Computed values

- Li2MgCdN2 (No. 160), on the lattice of Li2MgZnN2: GGA-PBEsol computed smallest direct gap 0.933 eV
- lanthanum yttriate (LaYO3) (No. 164), at 5 GPa: vdW-DF3-opt2 computed smallest direct gap 3.921 eV
- RbCa2O6At (No. 148): LDA computed smallest direct gap 1.547 eV
- CdSiPAs (No. 24), on the lattice of MgSiPAs: r²SCAN computed smallest direct gap 1.337 eV
- Rb4I3BrF4 (Amm2), +1.5% uniaxial strain along [001], other dimensions held: CAM-B3LYP computed smallest direct gap 5.731 eV
- magnesium indate (MgIn2O4) (No. 227), on the lattice of CdIn2O4: LDA computed smallest direct gap 1.496 eV
- InGaBAlP4 (No. 6), -2.4% uniaxial strain along [001]: RS-DDH computed smallest direct gap 1.166 eV
- delafossite LaCuO2, +3% uniaxial strain along [11-20], other dimensions held: HSE computed smallest direct gap 3.927 eV, energy relative to the unstrained cell 8.002 meV/atom, uniaxial stress, positive in tension 4.601 GPa
- cinnabar-type mercury(II) telluride, -1% biaxial strain in the (11-20) plane: optB88-vdW computed smallest direct gap 0.577 eV; vs measured: unstrained HgTe (F-43m): band gap 0.0 eV (300 K)
- BaCdMgTe3 (No. 63): r²SCAN computed smallest direct gap 1.373 eV
- Na2CdThTe4 (No. 10): DSH computed smallest direct gap 1.815 eV
- YNbO4 (I41/amd): HSE computed smallest direct gap 5.687 eV; vs measured: YNbO4 (monoclinic fergusonite, C2/c): band gap 4.55 eV (powder, UV-vis diffuse reflectance)
- Cd3Zn3Te5Se (No. 8), on the lattice of Pb3Zn3Te5Se: rVV10 computed smallest direct gap 0.366 eV
- AlB7N8 (P3m1), +1% biaxial strain in the (0001) plane, other dimensions held: GFN1-xTB (tight binding) computed smallest direct gap 0.879 eV
- SnPb3SeTe3 (R3m): PBE0-1/3 computed smallest direct gap 1.510 eV
- Fr2NaGaCl5F (No. 107), +5.4% shear strain between [110] and [001]: DD-r²SCANH computed smallest direct gap 6.353 eV
- rhombohedral silver fulminate (AgNCO): GGA-PBEsol computed smallest direct gap 2.884 eV
- ZrHf2S2Se4 (No. 164): rVV10 computed smallest direct gap 1.095 eV
- BaRaPd2O6 (No. 156): r²SCAN+D3(BJ) computed smallest direct gap 2.082 eV
- BeHgS2 (No. 26): HSE computed smallest direct gap 2.118 eV
- Be2CuAlS4 (No. 121): M06-SX computed smallest direct gap 3.780 eV
- SrPdBi2O6 (R3): HSE computed smallest direct gap 2.267 eV
- BeCN2 (No. 122), at 12 GPa: evGW0@PBEsol computed smallest direct gap 6.872 eV
- CaCu2SiS4 (No. 121), -0.8% uniaxial strain along [100]: HSE computed smallest direct gap 3.294 eV, energy relative to the unstrained cell 0.185 meV/atom, uniaxial stress, positive in tension -0.366 GPa
- HfZrTi2S8 (No. 156): SCAN+rVV10 computed smallest direct gap 0.657 eV
- ordered Ta0.5Nb0.5As2 (No. 8), +1.5% uniaxial strain along [001]: HISS+SOC (remark: doubtful: the gap is so narrow that the bands may be crossed or inverted) computed smallest direct gap 0.340 eV
- CsK2Cl3 (P-3m1): HISS+SOC computed smallest direct gap 6.877 eV
- MgSiPAs (I212121): r²SCAN computed smallest direct gap 1.559 eV
- Li2TiN2 (P-3m1), +2.4% uniaxial strain along [1-100], other dimensions held: rev-vdW-DF2 computed smallest direct gap 1.332 eV
- calcium pyrovanadate (Ca2V2O7) (No. 2), +1% biaxial strain in the (001) plane: r²SCAN+D3(BJ)-ATM computed smallest direct gap 3.216 eV; vs measured: unstrained Ca2V2O7 (P-1): band gap 2.67 eV (powder, UV-visible absorption edge)
- In2Al3As4Sb (No. 160): DD-r²SCANH+SOC computed smallest direct gap 1.065 eV
- Mg2Al2Te4Se (No. 164), +1% uniaxial strain along [1-100], other dimensions held: vdW-DF2 computed smallest direct gap 0.502 eV